Calculations on CBr2OS (P21/c) with rVV10 (remark: doubtful) yield a CBM effective mass of 2.53 m₀.
Calculations on Bi4Ge3O12 (No. 139) (uniaxial strain ε = +1.5% along [110]) with rev-vdW-DF2 yield a median photon energy hν for optical transitions of 6.118 eV, an energy difference ΔE with respect to the unstrained lattice of 1.699 meV per atom and a longitudinal stress in uniaxial tension (+) or compression (−) of 3.116 GPa.
As measured, As2S3 (P-1) has a = 5.758, b = 8.717, c = 10.268 Å (single crystal, single-crystal X-ray diffraction, on the paper's own axes). As measured, unstrained As2S3 (phase not stated) has a density of 3.45 g/cm³. With HSE06+D3, we obtain for As2S3 (P-1) (+1% biaxial strain in the (001) plane) a unit-cell parameter a of 5.849 angstrom, a b of 8.945 angstrom, a c of 10.56 angstrom, a calculated density of 3.125 g cm⁻³, a mean nearest-neighbour (NN) spacing of 2.253 angstrom and a minimum first-shell distance around As of 2.248 angstrom.
With MACE-MPA-0 (machine-learned potential), we obtain for Al2TaN3O (No. 71) a frequency of the lowest Γ-point optical mode (negative values denote imaginary frequencies) of -343.5 cm^-1.
Calculations on TaNbMn (No. 74) (AFM stacking of FM (001) layers) with r2SCAN (remark: doubtful: it includes the strain energy of another functional's geometry) yield a ΔE vs. FM start of -36.32 meV per Mn atom.
Calculations on Pd2Cu2Sn (No. 12) ((001)-plane biaxial strain: +2%) with PBEsol yield a cell volume per atom of 14.6 Å³/atom.
As measured, PtS (P42/mmc) has a volume of 18.36 Å³/atom (diffraction). Calculations on PtS (No. 186) with r2SCAN yield a cell volume per atom of 18.8 Å³/atom.
With LAK, we obtain for HfTa2C (No. 63) (remark: doubtful: it includes the strain energy of another functional's geometry) a formation energy per atom of -0.35 eV/atom.